First-principles data

According to PET-OMat-S (machine-learned potential), Cd2HgS2Te (P3m1) has a bulk modulus B of 44 GPa.

At the r²SCAN level, MgZnSe2 (R3m) ((0001) in-plane biaxial strain of -1.5%) shows an ε⊥ (normal to the (0001) plane) of 1.056 %.

According to optB86b-vdW, TaCoPtZn (I-4m2) has an average volume per atom of 14.0 Å³ per atom.

According to r²SCAN, TiTaNi2Al4 (Pmm2) (ε_[001] = -1%, uniaxial) has an a of 2.906 Å, a lattice parameter b of 4.367 Å, a length of lattice vector c of 8.984 Å, a calculated density of 6.614 g/cm3, an average nearest-neighbor distance of 2.541 Å and a shortest center-to-vertex distance in the Ni coordination polyhedron of 2.425 Å.

According to rSCAN, zinc-blende BP (under +4.5% shear between [001] and [110]) has a calculated minimum direct band gap of 2.970 eV. Experiment gives BP (F-43m) a smallest direct gap of 4.25 eV (film, photo- and electroreflectance).

At the HSE level, WMnFeAl (F-43m) ((001) in-plane biaxial strain of +1%) shows a strain energy of 4.233 meV per atom and a mean biaxial stress (tension positive) of 5.508 GPa.

At the r²SCAN level, chalcopyrite CdGeAs2 (I-42d) (+2.4% shear strain between [001] and [110]) (remark: without LO-TO splitting) shows an ω_max(Γ) of 265 cm⁻¹. Experiment gives unstrained CdGeAs2 (I-42d) a highest zone-centre phonon of 273.7 cm⁻¹ (room-temperature micro-Raman).

According to GGA-PBEsol, AlRu (P21/m) (on the lattice of AlCu) (remark: doubtful: a control may not isolate what it is meant to, or may not be quite as described) has a density of states N(E) averaged over approximately EF ± 0.4 eV of 0.753 states/eV per atom, a ħω_p (directional average) of 4.994 eV and a directionally averaged resistivity–mean free path product of 8.565 10⁻¹⁶ Ω m².

According to MS2, LiRuF6 (R-3) (remark: doubtful: it includes the strain energy of another functional's geometry) has a heat of formation of -2.04 eV atom⁻¹.

At the HSE level, Hf4TaW3Si4 (I-42m) ((001) in-plane biaxial strain of -2.25%) shows a strain energy of 24.32 meV per atom and a mean biaxial stress (tension positive) of -10.75 GPa.

According to r2SCAN0, Cd5SeTe4 (R3m) ((0001) in-plane biaxial strain of -1%) has a calculated minimum direct band gap of 2.106 eV, a strain energy of 1.660 meV per atom and a mean biaxial stress (tension positive) of -0.802 GPa. In the lab, unstrained Cd5SeTe4 (alloy, F-43m) shows a band gap of 1.43 eV (photoluminescence).

According to DFT-LDA, Cs2SeI4 (I4/mmm) has an average volume per atom of 45.7 Å³ per atom.

According to GGA-PBEsol, CaPd2Sn (P4/mmm) has a bulk modulus B of 99 GPa.

According to PET-OMat-S+D3(BJ) (machine-learned potential), TeSe2 (C2) (remark: doubtful: it relaxed to a cell whose proportions differ from the given one's by over 8%) has a wavenumber of the lowest-lying optical phonon at the Brillouin zone centre (negative if imaginary) of 81.88 cm⁻¹.

At the DFT-LDA level, MgSe2 (C2/m) shows an average volume per atom of 23.8 Å³ per atom.

According to MS0, Na2LiOCl (P4/mmm) has an average electron effective mass of 0.42 m₀.

According to HSE, IrNi4Zn5 (P4/mmm) has a calculated bandgap of 0.00 eV.

At the vdW-DF2 level, NbSeS (Pm) shows a density of states N(E) averaged over approximately EF ± 0.4 eV of 0.746 states/eV per atom.

According to HSE, ZrNbSn (I4/mmm) has a heat of formation of -0.51 eV atom⁻¹.

According to HSE, SrPbS2 (R-3m) has a wavenumber of the lowest-lying optical phonon at the Brillouin zone centre (negative if imaginary) of 52.15 cm⁻¹.

According to HSE, GaAl4N5 (Imm2) (ε_[100] = -0.5%, uniaxial) has a calculated bandgap of 4.36 eV.

According to r²SCAN, InGaAl2Sb4 (P-4m2) (P = 3 GPa) (remark: without LO-TO splitting) has an ω_max(Γ) of 346 cm⁻¹.

At the GGA-PBEsol level, CaAg2In (Fm-3m) shows a wavenumber of the lowest-lying optical phonon at the Brillouin zone centre (negative if imaginary) of 71.14 cm⁻¹.

According to GGA-PBEsol, NaLa2TaS2O4 (P1) has an aggregate shear-wave velocity VS of 2.437 km s⁻¹ and a Debye temperature from elastic constants of 309.9 K.

According to MACE-MPA-0 (machine-learned potential), BaMgZnGa2 (I-4m2) (ε_[110] = +1%, uniaxial) (remark: without LO-TO splitting) has an ω_max(Γ) of 207 cm⁻¹.

At the r2SCAN+rVV10 level, HfRuCuSi2 (I-4m2) shows a density of states N(E) averaged over approximately EF ± 0.2 eV of 0.626 states/eV per atom.

At the HSE level, face-centered cubic Au ((111) in-plane biaxial strain of -3%) shows a density of states N(E) averaged over approximately EF ± 0.2 eV of 0.230 states/eV per atom, a Fermi velocity averaged over the Fermi surface of 16.53 10⁵ m/s and a mean biaxial stress (tension positive) of -6.419 GPa.

According to HSE, SiGe7 (I-42m) has an average volume per atom of 22.6 Å³ per atom.

According to r²SCAN, CdZnIn4O8 (R3m) has a wavenumber of the lowest-lying optical phonon at the Brillouin zone centre (negative if imaginary) of 80.83 cm⁻¹.

According to PET-OMat-S (machine-learned potential), Ba3CaSe4 (P4/mmm) has an average volume per atom of 35.0 Å³ per atom.

At the r²SCAN level, Ga2S3 (R-3c) (fixed In2S3 cell) shows a density of states N(E) averaged over approximately EF ± 0.2 eV of 0.158 states/eV per atom.

At the GGA-PBEsol level, LaRh2Zn3 (P6/mmm) (remark: without LO-TO splitting) shows an ω_max(Γ) of 247 cm⁻¹.